Calculated properties

According to SCAN, orthorhombic perovskite NaMnF3 has a spin magnetic moment of Mn of 4.21 μB.
According to vdW-DF-cx, C (Fd-3m) (remark: the same as without the splitting, since it has no polar mode) has a NAC-corrected ω_max at Γ of 1299 1/cm. Experiment gives it a zone-centre LO phonon of 1331 cm⁻¹ (diamond, Raman).
According to vdW-DF-cx, FeSi2 (Cmce) has a computed smallest direct gap of 0.78 eV. Experiment gives it a smallest direct gap of 0.84 eV (β, 298 K, optical measurements).
At the revPBE level, L10 FePt (P4/mmm) shows an atomic volume of 14.3 Å^3/atom. In the lab, it shows a volume of 13.80 Å³/atom (diffraction).
According to r2SCAN0, Ba4Ga4SnSe12 (P-421c) (on the r2SCAN+rVV10 structure) has a computed band gap of 3.36 eV. In experiments on Ba4Ga4SnSe12 (P-421c), the band gap is 2.16 eV (tetragonal).
According to LAK, kesterite-type Cu2ZnSnS4 has an atomic volume of 20.9 Å^3/atom. Experiment gives Cu2ZnSnS4 (I-4) a volume of 20.02 Å³/atom (293 K, diffraction).
According to PBE, EuCdGeS4 (Ama2) has a computed band gap of 0.24 eV. In the lab, it shows a band gap of 2.5 eV (orthorhombic).
At the LDA level, C15 ZrFe2 shows a magnetization M of 0.19 μ_B/atom. Experimentally, it has a saturation moment per atom of 1.047 μB (4.2 K, saturation magnetization).
According to r2SCAN, RhSn2 (I4/mcm) has a formation energy per atom of -0.36 eV/atom.
According to B3LYP, chalcopyrite AgInTe2 has an atomic volume of 36.2 Å^3/atom. Experiment gives AgInTe2 (I-42d) a volume of 33.02 Å³/atom (diffraction).
At the r2SCAN+rVV10 level, lacunar spinel GaNb4S8 shows a formation energy per atom of -1.21 eV/atom.
At the HSEsol level, full-Heusler Co2MnGe shows a formation energy per atom of -0.24 eV/atom. As measured, it has a formation enthalpy of -0.3275 eV/atom (powder, 298 K, high-temperature direct synthesis calorimetry).
At the HSE06 level, CdSiO3 (P2_1/c) shows an atomic volume of 12.8 Å^3/atom. In the lab, CdSiO3 (P21/c) shows a volume of 12.62 Å³/atom (293 K, diffraction).
According to optB86b-vdW, Ca2Ge (Pnma) has an atomic volume of 27.1 Å^3/atom. As measured, Ca2Ge (P63mc) has a volume of 31.39 Å³/atom (diffraction).
At the PBEsol level, Sn2P2S6 (Pc) shows a lattice parameter a of 6.497 Å, a lattice parameter b of 7.445 Å, a lattice parameter c of 11.133 Å and an angle between the a and c axes of 124.45 deg. When it is measured, a = 6.529, b = 7.485, c = 11.317 Å (on the paper's own axes).
At the B3LYP level, Bi3(TeO6)(BO3) (P6_3) shows a lattice parameter a of 8.956 Å and a lattice parameter c of 5.947 Å. Experiment gives it a = 8.751, c = 5.898 Å (293 K, diffraction).
At the PET-OMat (a learned potential that was trained on PBE), at its own relaxed structure and not DFT's level, Sc5Si3 (P63/mcm) shows an atomic volume of 19.6 Å^3/atom.
At the HSE06+D3 level, HgIn2Te4 (I-42m) shows an atomic volume of 33.2 Å^3/atom. In experiments on HgIn2Te4 (I-4), the volume is 33.81 Å³/atom (diffraction).
At the HSE06 level, chalcopyrite MnGeAs2 (remark: in its own antiferromagnetic order) shows a magnetization M of 0.00 μ_B/atom.
At the HSE06 level, NaIn(TeO3)2 (Pbca) (on the r2SCAN structure) shows a computed smallest direct gap of 4.34 eV.
At the LAK level, SrZrO3 (Pnma) shows a formation energy per atom of -3.60 eV/atom. When it is measured, the formation enthalpy is -1767.3 kJ/mol (298 K).
At the r2SCAN level, Na3MoO4Cl (P4/nmm) shows a computed smallest direct gap of 4.81 eV.
According to AM05, YbB6 (Pm-3m) has a formation energy per atom of -0.39 eV/atom.
According to PBE+D3, PbTaSe2 (P-6m2) has a lattice parameter a of 3.428 Å and a lattice parameter c of 9.361 Å. Experimentally, it has a = 3.447, c = 9.353 Å (295 K, powder X-ray diffraction).